Simulation summary

When C2H8FN4O4P (space group Cc) is calculated with r2SCAN+rVV10 (remark: doubtful), the orientationally averaged effective hole mass (harmonic average) is 8.947 m_0.

When RuNiPtTi (space group F-43m) is calculated with MACE-MPA-0 (machine-learned potential) (remark: without LO-TO splitting), the ω_max(Γ) is 161 cm^-1.

When Np2Pt2Sn (space group P4/mbm) is calculated with GGA-PBEsol, the average volume per atom is 21.3 Å^3/atom.

We ran LDA on NpCu4Al8 (space group I4/mmm) and found that its magnetic moment is 0.33 μB per atom.

When hcp copper (+4.5% biaxial strain parallel to (0001)) is calculated with M11-L, the DOS near EF (about ±0.2 eV) is 0.275 states/eV per atom and the mean Fermi velocity ⟨vF⟩ is 11.73 10⁵ m/s.

We ran PET-OMat-S+D3(BJ) (machine-learned potential) on HgCl2 (space group Pnma) (+4.5% biaxial strain in the (100) plane, other dimensions held) and found that its strain energy is 8.345 meV/atom and its ⟨σ∥⟩ (tension positive) is 0.898 GPa.

When PdZnC4N4 (space group P42/mcm) (at 3 gigapascals) is calculated with MS2, the orientationally averaged effective hole mass (harmonic average) is 6.106 m_0.

We ran LDA on Sr4BaS5 (space group I4/mmm) and found that its theoretical VBM–CBM gap is 1.98 eV.

We ran GGA-PBEsol on Ta5VAu2 (space group P-4m2) and found that its magnetic moment is 0.22 μB per atom.

We ran WC on UCo4Sn (space group F-43m) (ε = +1.5% along [111], all other strain components zero) and found that its DOS near EF (about ±0.2 eV) is 1.285 states/eV per atom.

When Ba4WSnO8 (space group P4/mmm) is calculated with r²SCAN, the formation energy is -2.65 eV/atom.

When scheelite-type lutetium vanadate (ε_[110] = +3%, uniaxial) is calculated with r²SCAN, the median of the optical transition energies is 6.775 eV, the strain energy is 5.249 meV/atom and the longitudinal stress in uniaxial tension (+) or compression (−) is 5.128 GPa.

When tin(IV) nitride (space group Pnma) is calculated with HSEsol+SOC (remark: doubtful), the orientationally averaged effective hole mass (harmonic average) is 0.842 m_0.

We ran r2SCAN+rVV10 on CsMnO2 (space group Fd-3m) and found that its magnetic moment is 1.00 μB per atom.

When Cu3TaS3Te (space group R3m) is calculated with M08-HX, the theoretical VBM–CBM gap is 4.65 eV.

When elemental nitrogen (space group Immm) is calculated with HSE06+D3(BJ) (remark: doubtful), the orientationally averaged effective hole mass (harmonic average) is 6.880 m_0.

In the lab, CH7N7O4 (Pc) shows a = 3.599 Å (single crystal, 293 K, single-crystal X-ray diffraction, on the paper's own axes). When CH7N7O4 (space group Pc) (+1.2% biaxial strain parallel to (001)) is calculated with r2SCAN+D3(BJ), the a is 3.429 angstrom, the b is 7.368 angstrom, the lattice constant c is 13.62 angstrom, the crystal density is 1.754 g/cc, the mean nearest-neighbour (NN) spacing is 1.116 angstrom and the shortest center-to-vertex distance in the H coordination polyhedron is 1.008 angstrom.

When V2InO6 (space group C2/m) is calculated with GGA-PBEsol, the theoretical VBM–CBM gap is 0.00 eV.

We ran r²SCAN on Pt5Zn (space group P4/mmm) and found that its DOS near EF (about ±0.2 eV) is 1.175 states/eV per atom.

When Pb3HgTe4 (space group P4/mmm) (at 2 gigapascals) is calculated with r²SCAN (remark: doubtful), the real part of the complex refractive index at 589 nm is 4.721 and the 589 nm extinction coefficient is 3.780.

When Nb4CoPt3Al4 (space group Pm) is calculated with GGA-PBEsol, the average volume per atom is 15.2 Å^3/atom.

We ran EAM (force field) on Ni3CoPt4 (space group C2/m) and found that its softest optical mode frequency at q = 0 (negative if unstable) is 71.22 cm^-1.

In experiments on Ca2SiO4 (P21/c) at ambient pressure, the bulk modulus is 103 GPa (powder). We ran rigid-ion Morse (force field) on C2S (space group I4/mmm) (at 16 gigapascals) and found that its compression modulus is 255 GPa.

We ran GGA-PBEsol on Mg2AgAlSe4 (space group I-42m) and found that its Hill shear modulus is 16.22 GPa, its Hill-averaged Young's modulus is 44.22 GPa, its second-order elastic constant C11 is 68.27 GPa, its second-order elastic constant C12 is 48.33 GPa and its second-order elastic constant C13 is 47.07 GPa.